r2SCAN+rVV10 predicts that LiNi2Al in P4/mmm has an average volume per atom of 11 Å3/atom.
DFT-LDA predicts that BaOsF₆ in R3̄m (under 5 GPa pressure) has a computed electronic band gap of 0.0 eV.
GGA-PBEsol predicts that Fe₁₄CoNi in I4/mmm (biaxially strained by +2% in the (001) plane, cell otherwise fixed) has a density of electronic states g(E) within roughly 0.4 eV on either side of the Fermi level of 0.896 states/eV per atom, a spin polarisation of the electronic states near the Fermi level of -0.78 %, a highest spin moment of any atom of 2.503 μ_B and a mean biaxial stress (tension positive) of 7.648 GPa.
WC predicts that CdScBi in P4/nmm (remark: doubtful: it includes the strain energy of another functional's geometry) has a heat of formation of -0.4 eV atom⁻¹.
r²SCAN predicts that SrB6 in Pm-3m (-1.5% uniaxial strain along [110]) has an average volume per atom of 10 Å3/atom.
r²SCAN gives chalcopyrite AgAlSe₂ (+1% (001) biaxial strain) a strain-induced change in total energy of 0.782 meV/atom and a mean biaxial stress (tension positive) of 0.511 GPa.
HSEsol predicts that C18H16S2 in P21/c (at 4.5 GPa) (remark: doubtful) has an average electron effective mass of 2.26 m_e.
r²SCAN predicts that Mg2Hg2S3Se in Cmm2 has a lowest Γ-point phonon frequency excluding acoustic modes (imaginary reported as negative) of 20.18 1/cm.
vdW-DF2 gives Nb6Mg3Ag in Amm2 (remark: doubtful: it includes the strain energy of another functional's geometry) a heat of formation of 0.1 eV atom⁻¹.
GGA-PBEsol gives thortveitite-type Sc₂Si₂O₇ (under 2.5 GPa pressure) an average electron effective mass of 1.88 m_e.
GGA-PBEsol predicts that Hf₃NbO₈ in P4̄m2 (-0.75% (001) biaxial strain) has a strain-induced change in total energy of 2.452 meV/atom and a mean biaxial stress (tension positive) of -4.728 GPa.
HISS gives C8H6Se2 in P21/c (at 6 GPa) a computed minimum direct band gap of 3.200 eV.
BEEF-vdW gives CsKTeF6 in P312 an optical absorption threshold at 10 per micron of 4.321 eV, a reflectance (589 nm) of 5.165 %, an index of refraction at 589 nm of 1.588, a 589 nm extinction coefficient of 0.000, an index of refraction at 193 nm of 1.781 and a 193 nm extinction coefficient of 0.082.
r²SCAN predicts that 6H hexagonal perovskite Ba₃SrTa₂O₉ has an average volume per atom of 17 Å3/atom. In experiments on it, the volume is 16.35 Å³/atom (diffraction).
PET-OMat-S (machine-learned potential) predicts that ordered PtGe₀.₅Sn₀.₅ in Fdd2 has an average volume per atom of 19 Å3/atom.
PET-MAD-S 1.6 (machine-learned potential) predicts that RbAlP in C2/m has a lowest Γ-point phonon frequency excluding acoustic modes (imaginary reported as negative) of 63.85 1/cm.
PBEsol+DMFT predicts that CsPdO₆I in P312 has a maximum dynamically screened moment of a d shell in the paramagnetic state of 0.035 μ_B and an instantaneous d-shell moment (maximum over sites) of 1.112 μ_B.
GGA-PBEsol predicts that TbNi₄Au in F4̄3m has a net magnetization of 1.1 μ_B/atom.
MACE-MPA-0 (machine-learned potential) gives Cu₃Ga in Fm3̄m a single-crystal elastic constant C11 of 117.9 GPa, a single-crystal elastic constant C12 of 126.6 GPa and a single-crystal elastic constant C44 of 83.84 GPa.
mBEEF gives K2NiF4-type Ca₂GeO₄ in I4/mmm (+1.5% uniaxial deformation along [110], cell otherwise fixed) a computed electronic band gap of 3.7 eV.
r2SCAN+D3(BJ) predicts that ZnSn₃O₄ in I4mm has an average electron effective mass of 0.33 m_e.
PET-MAD-S 1.6 (machine-learned potential) predicts that RbZn₂I₅ in C2 has a heat of formation of -1.1 eV atom⁻¹.
DFT-LDA predicts that Pt₃Al in Pm3̄m (+1.6% (110) biaxial strain) has a computed electronic band gap of 0.0 eV.
GAM predicts that HfFeSi in P4/nmm (remark: doubtful: it relaxed to a cell whose proportions differ from the given one's by over 8%) has a density of electronic states g(E) within roughly 0.2 eV on either side of the Fermi level of 0.981 states/eV per atom, a VRH shear modulus G of 128.3 GPa, a Hill-averaged Young's modulus of 318.5 GPa, a single-crystal elastic constant C11 of 319.4 GPa, a single-crystal elastic constant C12 of 155.5 GPa and a single-crystal elastic constant C13 of 133.3 GPa.
HSE predicts that Rb₂LiAuH₆ in I4/mmm has a computed electronic band gap of 3.6 eV.
DFT-LDA predicts that Ta₂MoSe₄Te₂ in P3m1 has a density of electronic states g(E) within roughly 0.2 eV on either side of the Fermi level of 0.666 states/eV per atom.
r²SCAN gives CrPt4Ni3 in I4/mmm (-2.4% uniaxial strain along [001]) (remark: doubtful) a m_L (most magnetic element) of 0.014 μ_B, a strain-induced change in total energy of 4.766 meV/atom and a stress along the uniaxial loading direction (positive for tension) of -4.575 GPa.
SevenNet-0 (machine-learned potential) gives PdNiCuIn in Pmmm a VRH shear modulus G of 31.44 GPa, a Hill-averaged Young's modulus of 87.73 GPa, a VRH Poisson's ratio of 0.395, a polycrystalline longitudinal sound velocity of 4.307 km/s, a polycrystalline transverse sound velocity of 1.792 km/s and an elastic-constant Debye temperature T_D of 247.1 K.
HSE gives Cs₂Rb₂KCuBi₂ in R3̄m a heat of formation of -0.4 eV atom⁻¹.
GGA-PBEsol gives La₄AlSbSe₂ in P2/m an elastic-constant Debye temperature T_D of 230.7 K.
GGA-PBEsol predicts that NbMnNiAl in F4̄3m (at the lattice parameters of NbMnIrAl) has a single-crystal elastic constant C44 of 83.08 GPa, a highest spin moment of any atom of 0.000 μ_B and a VRH Poisson's ratio of 0.345.
PET-MAD-S 1.6 (machine-learned potential) gives WTa₂Al₈ in C2/m (remark: without LO-TO splitting) a highest optical phonon frequency at Γ of 378 1/cm.